[revPBE] monoclinic FeNiO2 [No. 12], ε_biax = +2% in the (100) plane, all other strains zero: theoretical E_gap = 0.00 eV
[PET-OMat-S (machine-learned potential)] cubic Sr2GaBiO6 [No. 225]: shear modulus (VRH average) = 69.62 GPa, Young's modulus (Voigt–Reuss–Hill average) = 176.4 GPa, elastic stiffness coefficient c11 = 222.6 GPa, elastic stiffness coefficient c12 = 77.95 GPa, elastic stiffness coefficient c44 = 67.87 GPa, polycrystalline Poisson's ratio ν (Hill average) = 0.267
[DFT (PBE)] Fe2Pt3Ni3 [P4mm]: net spin moment = 1.16 μ_B/atom
[MACE-MPA-0 (machine-learned potential)] FeSn2 [P4/mmm]: lowest zone-center optical phonon frequency (negative if imaginary) = 73.10 cm-1
[DFT (PBE)] hexagonal IrZn [No. 194]: theoretical E_gap = 0.00 eV
[EAM (force field)] orthorhombic TiCuAl4 [No. 38], ε_biax = +1% in the (001) plane: average volume per atom = 16.3 Å³ per atom
[B3LYP] TiO2 [P42/nmc]: theoretical minimum direct band gap = 4.273 eV; vs observed: TiO2 (anatase, I41/amd): smallest direct gap = 3.98 eV (experiment quoted from earlier work)
[DFT (PBE)] double perovskite Ba2ScNbO6: theoretical minimum direct band gap = 2.720 eV
[DFT (r2SCAN)] tetragonal Pd5CaSe [No. 123]: mean density of states in a window of roughly ±0.2 eV centred on E_F = 0.355 states/eV per atom
[MACE-MPA-0 (machine-learned potential)] monoclinic K3TaNb2O9 [No. 8], ε_biax = +2% in the (100) plane: average volume per atom = 13.9 Å³ per atom
[HSE06@PBE] PbZnTe2 [R3m]: theoretical minimum direct band gap = 1.857 eV
[DFT (PBEsol)] tetragonal Pr2MgSnO6 [No. 123], pressure: 2.5 GPa: unit-cell parameter a = 3.927 Å, lattice constant c = 7.907 Å, calculated density = 7.093 g/cm³, ⟨d_NN⟩ = 2.086 Å, shortest Pr–neighbor distance in the first coordination shell = 2.593 Å, largest Pr–ligand distance in the first coordination shell = 2.994 Å